LaGa2 (P6/mmm, hexagonal) / DFT (r2SCAN) / unit-cell edge length a 4.294 angstrom / unit-cell parameter c 4.495 angstrom / crystallographic density D_x 6.441 g cm⁻³ / ⟨d_NN⟩ 2.768 angstrom; vs measured: a = 4.313, c = 4.415 Å (diffraction)